Computed values

Q: What does DFT (r2SCAN) give for Mg3(BO3)(OH)2F (space group Pm, #6)?
A: The shear modulus is 65 GPa and the Young's modulus is 165 GPa.

Task: estimate the r2SCAN+rVV10 result for SbTeBr (space group P3m1, #156).
Answer: volume 33.1 Å³/atom

Task: estimate the DFT (r2SCAN) result for a (10-12) slab of Zr5Al3N (space group P63/mcm, #193).
Answer: surface energy 1.86 J/m2

Task: estimate the the RPA on the bulk modulus (on r2SCAN's orbitals) result for HfTa2B4 (space group Immm, #71).
Answer: bulk modulus by the RPA 288 GPa

Q: What does hybrid DFT (HSE06) give for byströmite (MgSb2O6)?
A: The calculated band gap is 3.20 eV.
As measured, MgSb2O6 (P42/mnm) has an optical gap of 4.05 eV (the middle of three measurements from 3.86 to 4.3 eV, at an unstated temperature).

Task: estimate the DFT (r2SCAN) result for the (001) surface of Ni6AlGe (space group P4/mmm).
Answer: surface energy 2.23 J/m2

Task: estimate the r2SCAN+U result for Li2Mn3Si2O8 (space group P1, #1).
Answer: bulk modulus 75 GPa

Q: What does DFT (r2SCAN) give for AgPbF6 (space group P-1, #2)?
A: The bulk modulus is 21 GPa.

Task: estimate the DFT-PBEsol result for HfVGe (space group I4/mmm).
Answer: energy of formation -0.67 eV/atom

Q: What does DFT (r2SCAN) give for a (130) slab of CaPtIn2 (space group Cmcm, #63)?
A: The work function is 3.76 eV.

Q: What does DFT (r2SCAN) give for Zr3As2 (space group Pnma, #62)?
A: The energy of formation is -1.20 eV/atom.

Task: estimate the r2SCAN+rVV10 result for the (310) surface of Hg3Se2Cl2 (space group I213).
Answer: surface energy 0.40 J/m2

Task: estimate the derived from the RPA on formation and cohesion (on r2SCAN's orbitals) result for Ca7Zr(BO3)6 (space group R-3, #148).
Answer: formation energy per O atom by the RPA -5.61 eV

Q: What does DFT (r2SCAN) give for a (321) slab of BiCu3Ni4O12 (space group Im-3, #204)?
A: The surface energy is 1.32 J/m2.

Task: estimate the r2SCAN+U, by a search for non-collinear orders result for RbLi2FeO3 (space group Cmcm, #63).
Answer: net moment with spins free to turn 0.00 μB per formula unit

Task: estimate the DFT (r2SCAN) result for HfZr3N (space group Pmn21, #31).
Answer: energy of formation -0.82 eV/atom

Q: What does DFT (r2SCAN) give for La2TcN3 (space group Immm, #71) (spin polarisation off)?
A: The density is 7.47 g/cm³, the cohesive energy is 5.91 eV/atom and the states at Fermi level is 0.674 per eV per atom.

Q: What does DFT (r2SCAN) give for Sr2Pt3O8 (space group C2/m) (no spin)?
A: The volume is 14.1 Å³/atom.

Task: estimate the the RPA on formation and cohesion (on r2SCAN's orbitals) result for Pt2Bi3 (space group P63/mmc, #194).
Answer: cohesive energy by the RPA 3.96 eV per atom and formation energy by the RPA -0.22 eV per atom

Q: What does r2SCAN+U give for CrOF3 (space group P41, #76)?
A: The density is 3.53 g/cm³ and the energy above competing phases is 165 meV/atom.

Task: estimate the DFT (r2SCAN) result for CoTeO4 (space group P21/c, #14).
Answer: calculated least direct gap 0.36 eV
Experimentally, it has a band gap of 2.42 eV (dirutile-type monoclinic, optical absorption spectroscopy).

Task: estimate the DFT (r2SCAN) result for a (110) slab of TiRh (space group P4/mmm, #123).
Answer: surface energy 2.09 J/m2

Task: estimate the r2SCAN+rVV10 result for C2H6TeSBr4 (space group P-1).
Answer: shear modulus 5 GPa and Young's modulus 14 GPa

Task: estimate the DFT (r2SCAN) result for wurtzite MnO.
Answer: energy of formation -1.90 eV/atom
Experiment gives MnO (Fm-3m) a formation enthalpy of -385.2 kJ/mol (powder, tabulated thermochemical value).